Crystal  Space group  Case  Functional  Remark  Result  experimental value
Hf2ZrSnSe6S2  C2  -  vdW-DF  -  calculated VBM–CBM gap 0.0 eV  -
Mg1 Te2 Zn1  P-4m2  -0.75% isotropic strain within the (001) plane  DFT (LDA)  -  cell volume per atom 30 A^3/atom  -
Al1 Cu2 Nb1  P4mm  -  rSCAN  -  average DOS within approximately ±0.2 eV of the Fermi level 0.326 states/eV per atom; mean Fermi speed 6.292 10⁵ m/s  -
Mg1 N1 Sc1 Y2  P4/mmm  -  vdW-DF-C09  -  average DOS within approximately ±0.4 eV of the Fermi level 0.730 states/eV per atom  -
VRu2Si  Fm-3m  at 7.5 GPa  DFT-r2SCAN  not the ground state; without LO-TO splitting  top zone-centre optical mode 318 cm⁻¹  -
Nb1 Si1 Zn2  P4/mmm  -  DFT-PBEsol  -  average DOS within approximately ±0.2 eV of the Fermi level 0.498 states/eV per atom; mean Fermi speed 5.297 10⁵ m/s; G_Hill 64.26 GPa; aggregate Young's modulus Y (VRH) 168.1 GPa; C11 225.0 GPa; C12 105.6 GPa  -
Nb1 Ta1 W1  Imma  -  DFT-HSE06  -  lowest q = 0 optical phonon frequency ν_opt (minus sign if imaginary) 109.9 cm⁻¹  -
Cd2 S1 Te1  P-4m2  uniaxial strain ε = +2.4% along [100]  B3LYP  -  calculated direct band gap 1.537 eV  -
Hf2 Sb1 W1  P4/mmm  -  PET-OMat-S (machine-learned potential)  -  C44 48.75 GPa; VRH Poisson's ratio 0.333; longitudinal acoustic velocity (polycrystalline average) 3.891 km s⁻¹; aggregate shear-wave velocity V_S 1.946 km s⁻¹; Θ_D (elastic) 239.2 K  -
Hf1 Si2 Ta3  Fmm2  -  DFT (LDA)  -  average DOS within approximately ±0.2 eV of the Fermi level 0.581 states/eV per atom  -
W4Al3  I4/mmm  -  rSCAN  -  average DOS within approximately ±0.2 eV of the Fermi level 0.431 states/eV per atom  -
rhombohedral LaFeO3  R-3c  -  LAK  doubtful: it includes the strain energy of another functional's geometry  E_f -2.9 eV/atom  LaFeO3 (Pnma): formation enthalpy -1351 kJ/mol (compiled experimental thermochemistry)
L12 TaRh3  -  -3.6% [110] uniaxial strain, lateral dimensions fixed  DFT (LDA)  without LO-TO splitting  top zone-centre optical mode 285 cm⁻¹  -
TiTaAl2  P2/m  -  PET-OMat-S (machine-learned potential)  -  cell volume per atom 17 A^3/atom  -
Fe1 Pt2 Ru1  P4/mmm  -  DFT-HSE06  -  average DOS within approximately ±0.4 eV of the Fermi level 0.464 states/eV per atom; spin polarization near E_F 1.16 %; largest atomic spin magnetic moment 3.666 Bohr magnetons  -
Ta2FeCoCu4  Cmmm  -  DFT (LDA)  doubtful: it includes the strain energy of another functional's geometry  E_f 0.0 eV/atom  -
O6 Sr1 V2  C2/m  (010) biaxial strain, ε_∥ = +2.4%, ε_⊥ = 0  DFT-PBEsol  -  static ε_r 21  -
At1 Fr1  Pm-3m  -  DFT-r2SCAN  -  orientationally averaged electronic relative permittivity ε_r,∞ 3.505; mean long-wavelength refractive index 1.872; birefringence n_∥ − n_⊥ relative to the optic axis 0.000  -
C6 Nb1 Si4 Ti1  Pmm2  -  TPSS  doubtful: it includes the strain energy of another functional's geometry  E_f -0.2 eV/atom  -
Al1 Hg1 Se1 Te3 Tl1  P1  -  DFT-HSE06  -  lattice parameter along the a axis 6.107 angstrom; length of lattice vector b 6.130 angstrom; lattice parameter c 7.496 angstrom; D_calc 6.420 g cm⁻³; average nearest-neighbour interatomic distance 2.595 angstrom  -
In2 Ir1 Sr1  Cmcm  -  DFT-HSE06  -  E_f -0.5 eV/atom  -
As3 Li4 P1 Zn4  Cm  -  r²SCAN+D3(BJ)-ATM  -  cell volume per atom 16 A^3/atom  -
Ga1 In3 La4  R-3m  -  DFT-r2SCAN  -  cell volume per atom 30 A^3/atom  -
CsKH2I4  I422  -  PET-MAD-S 1.6 (machine-learned potential)  -  lowest q = 0 optical phonon frequency ν_opt (minus sign if imaginary) 23.15 cm⁻¹  -